Computed values

Q: What does SevenNet-l3i5 (machine-learned potential) give for B7N6As (I-4m2, no. 119) (remark: doubtful: it relaxed to a cell whose proportions differ from the given one's by over 8%)?
A: The volume per atom is 6.8 Å³ per atom.

Q: What does r²SCAN give for InGa5N6 (Cm, no. 8) (+2% uniaxial strain along [001])?
A: The volume per atom is 12.2 Å³ per atom.

Task: estimate the LDA result for anatase titania (I41/amd, no. 141).
Answer: volume per atom 11.0 Å³ per atom
Experiment gives it a volume of 11.36 Å³/atom (diffraction).

Task: estimate the PBE result for Be5Sc (P6/mmm, no. 191).
Answer: volume per atom 10.4 Å³ per atom

Q: What does PBE give for NbBiO5 (Cc, no. 9)?
A: The volume per atom is 13.4 Å³ per atom.

Task: estimate the r²SCAN result for WMoO6 (Pc, no. 7).
Answer: volume per atom 13.5 Å³ per atom

Q: What does MACE-MPA-0+D3(BJ) (machine-learned potential) give for MgZn2Te3 (P3m1, no. 156)?
A: The volume per atom is 30.2 Å³ per atom.

Q: What does PBEsol give for elpasolite Cs2NaBiF6 (Fm-3m)?
A: The volume per atom is 19.1 Å³ per atom.
Measurements on it find a volume of 19.40 Å³/atom (diffraction).

Q: What does Stillinger-Weber (force field) give for Cd3SSe2 (Imm2, no. 44)?
A: The volume per atom is 26.7 Å³ per atom.

Task: estimate the PBEsol result for HfZrN (Cmmm, no. 65) (at 8 GPa).
Answer: volume per atom 14.8 Å³ per atom

Task: estimate the PET-OMat-S (machine-learned potential) result for TaSnSi (P3212, no. 153).
Answer: volume per atom 17.9 Å³ per atom

Q: What does r2SCAN+rVV10 give for TiMoN2 (P-3m1, no. 164)?
A: The volume per atom is 9.8 Å³ per atom.

Task: estimate the r²SCAN result for Ba2ZrPbO6 (P4/mmm, no. 123).
Answer: volume per atom 15.3 Å³ per atom

Q: What does LDA give for PbCaRu2O6 (I-42m, no. 121)?
A: The volume per atom is 11.4 Å³ per atom.

Task: estimate the PBEsol+D3(BJ) result for AuInSeTe (P3m1) (at 6 GPa).
Answer: volume per atom 26.4 Å³ per atom

Task: estimate the SevenNet-l3i5 (machine-learned potential) result for NiFe (Pm-3m, no. 221).
Answer: volume per atom 11.3 Å³ per atom
Measurements on NiFe (P4/mmm) find a volume of 11.49 Å³/atom (diffraction).

Task: estimate the r²SCAN result for diamond cubic Si (Fd-3m).
Answer: volume per atom 20.1 Å³ per atom
In the lab, it shows a volume of 20.02 Å³/atom (298 K, diffraction).

Q: What does r²SCAN give for Ge3Si (P-6m2, no. 187)?
A: The volume per atom is 22.1 Å³ per atom.

Task: estimate the PET-MAD-S 1.6 (machine-learned potential) result for PbAs2S4 (Pnma).
Answer: volume per atom 23.9 Å³ per atom
Measurements on it find a volume of 23.16 Å³/atom (diffraction).

Task: estimate the r²SCAN result for HfCoNiSi2 (Cmme, no. 67).
Answer: volume per atom 13.2 Å³ per atom

Task: estimate the r²SCAN result for hexagonal-diamond germanium (P63/mmc, no. 194).
Answer: volume per atom 22.9 Å³ per atom
Measurements on Ge (Fd-3m) find a volume of 22.63 Å³/atom (diffraction).

Task: estimate the PET-OMat-S (machine-learned potential) result for ScLuO3 (P3m1) (-3% uniaxial strain along [1-100]).
Answer: volume per atom 12.1 Å³ per atom

Q: What does PET-OMat-S (machine-learned potential) give for NbW2MoSi8 (Cmmm, no. 65) (+1.5% biaxial strain in the (100) plane)?
A: The volume per atom is 14.3 Å³ per atom.

Task: estimate the PBE result for HfZr2TiSe8 (P-42m, no. 111).
Answer: volume per atom 23.6 Å³ per atom

Q: What does PBE give for CoNiCu (P3m1, no. 156)?
A: The volume per atom is 11.2 Å³ per atom.

Task: estimate the rigid-ion Morse (force field) result for zirconium germanate (ZrGeO4) (Cmmm, no. 65) (at 3 GPa).
Answer: volume per atom 10.9 Å³ per atom
Experiment gives ZrGeO4 (I41/a) at ambient pressure a volume of 10.41 Å³/atom (diffraction).

Task: estimate the optB88-vdW result for Mo2PtNi (P2/m, no. 10).
Answer: volume per atom 14.6 Å³ per atom

Task: estimate the PET-OMat-S+D3(BJ) (machine-learned potential) result for Cd2MgS3 (I-4m2, no. 119).
Answer: volume per atom 24.2 Å³ per atom

Q: What does PBE give for RuO2 (P42/mnm) (at 1.5 GPa)?
A: The volume per atom is 10.6 Å³ per atom.
Experimentally, RuO2 (P42/mnm) at ambient pressure has a volume of 10.45 Å³/atom (diffraction).

Q: What does PBEsol give for Cu2ZnZrS4 (I-42m, no. 121)?
A: The volume per atom is 19.4 Å³ per atom.

Task: estimate the PET-MAD-S 1.6+D3(BJ) (machine-learned potential) result for Sn3PtS6Se2 (Cm, no. 8).
Answer: volume per atom 22.5 Å³ per atom

Q: What does MACE-MPA-0 (machine-learned potential) give for cubic perovskite barium tin oxide?
A: The volume per atom is 14.6 Å³ per atom.
In the lab, it shows a volume of 13.87 Å³/atom (diffraction).